{"formula": "L12 TiAl3", "sg": "Pm-3m", "xc": "r²SCAN+rVV10", "calculated band gap [eV]": 0.00, "measured": "TiAl3 (phase not stated): band gap = 0 eV (metallic, no gap)"}
{"formula": "HfTi2C2", "sg": "R-3m", "case": "(11-20) surface, 7.9 Å film", "xc": "PBEsol", "calculated band gap [eV]": 0.00}
{"formula": "ZnInPS", "sg": "R3m", "case": "(11-20) facet, 8.0 Å film", "xc": "PBEsol", "calculated band gap [eV]": 1.72}
{"formula": "IrCu", "case": "slab cut parallel to the (100) plane, about 11 Å thick ({111} on the underlying cubic axes), with Ag for the outermost Cu", "xc": "HSE06", "calculated band gap [eV]": 0.00}
{"formula": "BaIn2O4", "sg": "Fd-3m", "xc": "HSE06", "calculated band gap [eV]": 3.06, "measured": "BaIn2O4 (monoclinic, P21/c): band gap = 2.8 eV (powder, diffuse reflectance)"}
{"formula": "Zr2PtGe", "sg": "P21/m", "case": "(0 1 0) facet, 5.9 Å film", "xc": "r2SCAN", "calculated band gap [eV]": 0.00}
{"formula": "NbFeNi2", "sg": "I4/mmm", "case": "(1 0 0) facet, 9.0 Å film", "xc": "PBEsol", "calculated band gap [eV]": 0.00}
{"formula": "Ti8Co5Ir3", "sg": "I4/mmm", "xc": "HSE06", "calculated band gap [eV]": 0.00}
{"formula": "BaAg2GaGe", "case": "(100) film, about 9 Å thick (on the ordered crystal's own axes), with Au for the outermost Ag", "xc": "HSE06", "calculated band gap [eV]": 0.00}
{"formula": "ordered Mg0.4Cd0.2Zn0.4S", "sg": "I-4m2", "case": "(1 0 0) facet, 3.9 Å film", "xc": "HSEsol", "calculated band gap [eV]": 3.65}
{"formula": "In2GaAs3", "sg": "C2221", "xc": "HSE06", "calculated band gap [eV]": 0.66}
{"formula": "CsLi2Sb", "sg": "Pmmn", "case": "(1 0 0) facet, 19.1 Å film", "xc": "r²SCAN-L", "calculated band gap [eV]": 1.21}
{"formula": "LaAuAs", "case": "slab cut parallel to the (11-20) plane, about 9 Å thick (on the ordered crystal's own axes), with Cu for the outermost Au", "xc": "r2SCAN", "calculated band gap [eV]": 0.00}
{"formula": "Co2PdNi6", "sg": "C2/m", "case": "(001) surface, 21.3 Å film", "xc": "HSE06", "calculated band gap [eV]": 0.00}
{"formula": "ordered Sn0.5Ge0.5", "sg": "Pmma", "case": "(0 0 1) facet, 12.3 Å film, hydrogen-capped", "xc": "HSE06", "calculated band gap [eV]": 0.57}
{"formula": "Y3FeAl3Sn2", "sg": "P-62m", "case": "(10-10) facet, 18.6 Å film", "xc": "HSE06", "calculated band gap [eV]": 0.00}